First-principles data

PBE run on rhombohedral B₅NP₂As₂ in R3m, rhombohedral finished: lattice constant a = 3.203 Å, lattice constant c = 38.94 Å, density = 4.029 g/cm³, mean distance to the nearest neighbour = 1.882 Å
PBE run on trigonal HgTiNSb in P3m1, trigonal finished: lattice constant a = 4.356 Å, lattice constant c = 5.954 Å, density = 6.522 g/cm³, mean distance to the nearest neighbour = 2.192 Å, shortest distance from Sb to its first shell of neighbours = 2.756 Å, longest distance from Sb to its first shell of neighbours = 3.134 Å
PBE run on SnSi3C2Ge2 in Cm, -0.5% biaxial strain in the (010) plane finished: lattice constant a = 16.23 Å, lattice constant b = 3.062 Å, lattice constant c = 5.277 Å, density = 4.745 g/cm³, mean distance to the nearest neighbour = 2.084 Å, shortest distance from Ge to its first shell of neighbours = 2.486 Å
r2SCAN run on rhombohedral B₄C in R3̄m, rhombohedral finished: lattice constant a = 5.632 Å, lattice constant c = 12.08 Å, density = 2.489 g/cm³, mean distance to the nearest neighbour = 1.615 Å [measured: a = 5.6, c = 12.07 Å, density = 2.52 g/cm³ (pore-free)]
r²SCAN+D3(BJ) run on SnSSe in P3m1, P3m1 order with 20% unlike pairs finished: lattice constant a = 3.743 Å, lattice constant c = 30.42 Å, density = 5.168 g/cm³, mean distance to the nearest neighbour = 2.638 Å
PBEsol run on InAlN2 in P3m1 finished: lattice constant a = 3.318 Å, lattice constant c = 16.25 Å, density = 5.459 g/cm³, mean distance to the nearest neighbour = 1.978 Å, shortest distance from Al to its first shell of neighbours = 1.874 Å, longest distance from Al to its first shell of neighbours = 1.989 Å
PBE+D3(BJ) run on tetragonal ordered Zn₀.₅Hg₀.₅I₂ in P4̄m2, tetragonal finished: lattice constant a = 4.256 Å, lattice constant c = 12.52 Å, density = 5.666 g/cm³, mean distance to the nearest neighbour = 2.737 Å, shortest distance from Zn to its first shell of neighbours = 2.649 Å, longest distance from Zn to its first shell of neighbours = 2.649 Å
LDA run on orthorhombic ordered NiSi₀.₂₅Ge₀.₇₅ in Pmn2₁, orthorhombic, +2% uniaxial strain along [001] finished: lattice constant a = 3.317 Å, lattice constant b = 10.51 Å, lattice constant c = 5.750 Å, density = 7.969 g/cm³, mean distance to the nearest neighbour = 2.290 Å, shortest distance from Ni to its first shell of neighbours = 2.244 Å
PBE+D3(BJ) run on trigonal Pd₃P₂S₈ in P3̄m1, trigonal finished: lattice constant a = 6.790 Å, lattice constant c = 7.258 Å, density = 3.655 g/cm³, mean distance to the nearest neighbour = 2.111 Å, shortest distance from P to its first shell of neighbours = 1.915 Å, longest distance from P to its first shell of neighbours = 2.125 Å [measured: a = 6.836, c = 7.239 Å (diffraction)]
PBEsol run on ZrTi3N4 in P4/mmm finished: lattice constant a = 3.057 Å, lattice constant c = 8.601 Å, density = 6.009 g/cm³, mean distance to the nearest neighbour = 2.088 Å
PBEsol run on tetragonal Co₂HfSi₂ in I4/mmm, tetragonal, +1.2% biaxial strain in the (001) plane finished: lattice constant a = 3.733 Å, lattice constant c = 9.428 Å, density = 8.910 g/cm³, mean distance to the nearest neighbour = 2.353 Å, shortest distance from Hf to its first shell of neighbours = 2.881 Å, longest distance from Hf to its first shell of neighbours = 3.007 Å
PBEsol run on Cd3SeTe2 in Imm2, at 4 GPa finished: lattice constant a = 4.383 Å, lattice constant b = 13.14 Å, lattice constant c = 6.156 Å, density = 6.292 g/cm³, mean distance to the nearest neighbour = 2.625 Å, shortest distance from Se to its first shell of neighbours = 2.571 Å